Be5Cd3S4Se4 in P3m1, under 12 GPa | r2SCAN+D4 | atomic volume 17.0 Å3/atom
NiCo6Ag in P4/mmm | MACE-MPA-0 (machine-learned potential) | atomic volume 11.8 Å3/atom
Zr3SiAs in Cmcm | PET-OMat-S (machine-learned potential) | atomic volume 21.1 Å3/atom
aluminium selenide in Pna2_1, uniaxial strain ∥ [100]: +1.6% | PET-OMAD-S+D3(BJ) (machine-learned potential) | atomic volume 20.8 Å3/atom; vs expt.: unstrained Al2Se3 (Cc): volume 24.63 Å³/atom (diffraction)
CsCl-type RuV | PBEsol | atomic volume 13.1 Å3/atom; vs expt.: volume 13.50 Å³/atom (diffraction)
AlGa2As3 in Cmc2_1, uniaxial strain ∥ [100]: -1% | GFN1-xTB (tight binding) | atomic volume 23.1 Å3/atom
PtHfGe in Pnma | HSE06 | atomic volume 16.8 Å3/atom
In3TeSeS2 in P1 | r2SCAN | atomic volume 25.4 Å3/atom